Ti2RuPt5 in Pbam, neutral Ru-on-Pt antisite (site 3 of 3), 32-atom cell, from the pure elements by optB88-vdW (remark: doubtful: it includes the strain energy of another functional's geometry) => defect formation energy 0.56 eV
FeIr3Zn2 in #65, (010) face, 19.0 Å film by r2SCAN => net moment 0.72 μB per atom
TaNb3Fe8 in #160, Mn(Fe) defect (site 2 of 4), 1 in 32 by MACE-MPA-0 (machine-learned potential) => substitution energy 0.03 eV
Rh8Ni in #139, (110) face, 5.6 Å film by HSE03 => density of states within about 0.2 eV of the Fermi level 0.865 states/eV per atom
NbSnS2Se2 in #164, Al(Sn) defect, 1 in 4 by PBEsol+DMFT => largest lasting moment of a d shell in the paramagnet 0.154 μB, largest instantaneous moment of a d shell 1.700 μB
Ba3AuGa in #69, V(Ba)^0 defect (4-fold site), 30-atom cell, from the pure elements by rev-vdW-DF2 => defect formation energy 1.28 eV
K2Ag2GeS4 in #70, (001) face, 15.5 Å film by LDA => electron affinity 3.36 eV
NbCr2Se6 in #12, two-dimensional structure, 2 layers by r2SCAN => work function 5.83 eV
Ga4AlBN4BiSb in #8 by r2SCAN (remark: doubtful: the cell and its end members may not have kept one structure) => energy of mixing from Ga4AlBN4Sb2 and Ga4AlBN4Bi2 in the Cm structure 27.78 meV/atom
BaCdO2 in Pnma, (001) surface, 17.9 Å film by SevenNet-l3i5 (machine-learned potential) => surface energy 0.69 J/m²
rutile germanium oxide, Rh(Ge) defect, 1 in 8 by LDA (remark: doubtful: it includes the strain energy of another functional's geometry) => substitution energy 2.58 eV
Ta3Mo in #139 by HSE06 => calculated band gap 0.00 eV
Hf4Zr3N7 in C2/m, neutral N vacancy (site 4 of 4), 42-atom cell by r2SCAN => mean outward shift of the defect site's first shell of neighbours 0.032 Å, largest shift of a host atom 0.046 Å
alpha-triniobium octabromide by PBEsol+DMFT => calculated band gap 0.00 eV [expt.: Nb3Br8 (layer-dimerized low-temperature phase, R-3m): optical gap = 0.37 eV (single crystal, FTIR transmission spectroscopy)]
Fe4Co2SnSi in #115, Cu(Fe) defect (13-fold site), 1 in 16 by r2SCAN => substitution energy 0.06 eV
Ta3AsP2 in #187, Bi(P) defect, 1 in 8 by r2SCAN => substitution energy 4.41 eV
Cu6Zn in #148, (10-11) face, 12.7 Å film by vdW-DF3-opt2 => density of states within about 0.2 eV of the Fermi level 0.310 states/eV per atom
MnSe (manganese(II) selenide) in #194 by PBEsol+SOC (remark: not the ground state) => net moment 1.92 μB per atom
Sb3Se4, sheet by OFR2 (remark: doubtful) => density of states within about 0.4 eV of the Fermi level 0.387 states/eV per atom
Y2NiZn in #225, (110) face, 4.8 Å film by LDA => work function 2.56 eV
PbCd3S3Se in #8, V(Pb)^0 defect (next to 2 S and 2 Se), 32-atom cell, from the pure elements by HSE06 (remark: doubtful: it includes the strain energy of another functional's geometry) => defect formation energy 1.63 eV
LaZrGe in #139, V(La)^0 defect, 30-atom cell by MS0 => density of states within about 0.4 eV of the Fermi level 1.076 states/eV per atom
Ge3Si3N8 in #143, V(N)^0 defect (site 6 of 8), 28-atom cell, from the pure elements by r2SCAN => defect formation energy 6.41 eV
Pu2Pt2In in #127 by MS-PBEl (remark: not the ground state) => density of states within about 0.4 eV of the Fermi level 2.628 states/eV per atom, spin polarisation near the Fermi level 78.97 %, largest spin moment on one atom 5.054 μB
Pb5CdSe6 in #12, (010) face, 19.1 Å film by LDA (remark: doubtful: it includes the strain energy of another functional's geometry) => surface energy 0.60 J/m²
La3Cu2 in #139, (101) face, 10.7 Å film by r2SCAN => mean distance to the nearest neighbour 3.023 Å, distance between the film's outermost nuclei 9.240 Å, shortest distance between two atoms 2.890 Å
Ba4P2S in #141, V(Ba)^0 defect, 28-atom cell, from the pure elements by HSE06 (remark: doubtful: it includes the strain energy of another functional's geometry) => defect formation energy 4.77 eV
La2ScIr4Ga3 in C222 by r²SCAN+SOC => density of states within about 0.4 eV of the Fermi level 0.532 states/eV per atom
BaCu2GeSe4 in #152 by r2SCAN => lattice constant a 6.531 Å, lattice constant c 16.27 Å [expt.: a = 6.501 Å (single crystal, 296 K, single-crystal X-ray diffraction)]
HfGe2BiO8 in I-4m2 by HSE06 (remark: doubtful: it includes the strain energy of another functional's geometry) => energy of formation -1.90 eV per atom
CsCl-type uranium arsenide, (110) face, 9.8 Å film by LDA => net moment 1.25 μB per atom
HfIrGe in Pnma, (100) surface, 6.5 Å film by PBEsol => calculated band gap 0.00 eV [expt.: bulk HfIrGe (Pnma): band gap = 0 eV (a metal, no gap)]